Simulation summary

We ran HSE06 on Cu2HgO2 [P43212] and found that its theoretical band gap is 1.22 eV. When beta-Ge3N4 [P63/m] is calculated with HSE06, the theoretical least direct gap is 3.74 eV, the density is 5.29 g/cm³ and the energy above competing phases is -87 meV/atom. Experimentally, Ge3N4 (phase not stated) has a density of 5.25 g/cm³ (300 K). When Mg2Al2Se4S [P-3m1] is calculated with a thermal average over PBEsol's bands (fitted to HSE06's, with spin-orbit coupling), the holes' conductivity mass on HSE06's bands is 0.874 mₑ. We ran HSE06 on Mg2ScCr3S8 [R-3m] and found that its theoretical band gap is 2.64 eV. We ran AMSET without the carriers' screening of phonons (r2SCAN's bands fitted to HSE06's, with spin-orbit coupling) on ordered RuSe0.5S1.5 [P21] and found that its mobility of electrons at 600 K by AMSET is 185 cm²/(V s), its peak power factor with electrons at 600 K by AMSET is 21.1 μW/(cm K²), its Seebeck coefficient with 10¹⁹ electrons per cm³ at 600 K by AMSET is -267 μV/K, its peak figure of merit with electrons at 600 K for an assumed lattice is 0.76, its mobility of electrons at 600 K by AMSET along the second-best axis is 185 cm²/(V s) and its rate at which polar phonons scatter electrons in the pure crystal at 600 K is 24.0 per ps. We ran B3LYP on Ba3Zr2O7 [I4/mmm] and found that its electronic permittivity is 3.98, its lowest optical vibration at Γ is 66 cm⁻¹ and its highest vibration at Γ, with the longitudinal shift is 664 cm⁻¹. When Tl2O3 [Ia-3] (no spin) is calculated with r2SCANh, the volume is 14.7 Å³/atom. As measured, Tl2O3 (Ia-3) has a volume of 14.65 Å³/atom (diffraction). We ran r²SCAN on RaMg2(AsO4)2 [R-3] and found that its lattice thermal conductivity along a at 300 K by the Boltzmann equation in r2SCAN is 4.44 W/(m K), its lattice thermal conductivity along b at 300 K by the Boltzmann equation in r2SCAN is 4.44 W/(m K), its lattice thermal conductivity along c at 300 K by the Boltzmann equation in r2SCAN is 1.80 W/(m K), its free path beyond which half of the heat is carried at 300 K by the Boltzmann equation in r2SCAN is 11.7 nm, its mean lattice thermal conductivity with one isotope of each element at 300 K by the Boltzmann equation in r2SCAN is 3.58 W/(m K) and its share of the heat-carrying phonons' scattering that is by four-phonon collisions at 300 K by the Boltzmann equation in r2SCAN is 7.2 %. When Zr2Mo2C3 [C2/m] (spin-orbit: if heavy) is calculated with r²SCAN, the logarithmic mean energy of the phonons that couple in r2SCAN, with any correction for spin-orbit coupling is 27.9 meV, the London penetration depth without defects is 60 nm, the coherence length without defects in r2SCAN, with any correction for spin-orbit coupling is 210 nm, the spread of the superconducting gap over the Fermi surface in r2SCAN, with any correction for spin-orbit coupling is 38 % and the product of λ and the phonons' mean square energy in r2SCAN, with any correction for spin-orbit coupling is 834 meV². When Cu2CdSiTe2S2 [Fmm2] is calculated with r²SCAN, the net magnetic moment is 0.00 μB/atom. When Ti3SiC2 MAX phase is calculated with rev-vdW-DF2, the volume is 11.9 Å³/atom. Measurements on it find a volume of 11.96 Å³/atom (diffraction). When the (210) surface of Zr3Cd2O [P4132] is calculated with r2SCAN+rVV10, the surface energy is 1.83 J/m2. We ran r2SCAN+rVV10 on Mg4ZnSe5 [R3m] and found that its formation energy is -1.31 eV/atom. When Dy3Rh7Si4 [C2/m] is calculated with r²SCAN, the ratio of the second-greatest to the greatest of the three principal plasma energies is 0.74, the share of sunlight that a flat surface absorbs is 42 %, the transmittance of daylight through a film 200 nm thick is 0.00 %, the plasmonic quality −ε1/ε2 at 555 nm is 0.02, the reflectance at 555 nm is 54 % and the contrast of the reflectance between polarisations at 555 nm is 5 points. We ran Boltzmann equation in r2SCAN+U on Sr4Cu2O7 [P21/c] and found that its share of the lattice thermal conductivity that is tunnelling between modes at 300 K by the Boltzmann equation in r2SCAN+U is 10.40 %, its ratio of the lattice thermal conductivity in r2SCAN+U at 300 K in the best direction to that in the worst is 1.34, its lattice thermal conductivity in r2SCAN+U at 300 K in the worst direction is 3.31 W/(m K), its mean width of the phonons, as a share of their frequency, in r2SCAN+U at 300 K is 2.9 % and its mean lattice thermal conductivity at 300 K by the Boltzmann equation in r2SCAN+U is 3.77 W/(m K). We ran r²SCAN on NdTm3S6 [P21/m] and found that its shear modulus is 39 GPa and its Young's modulus is 102 GPa.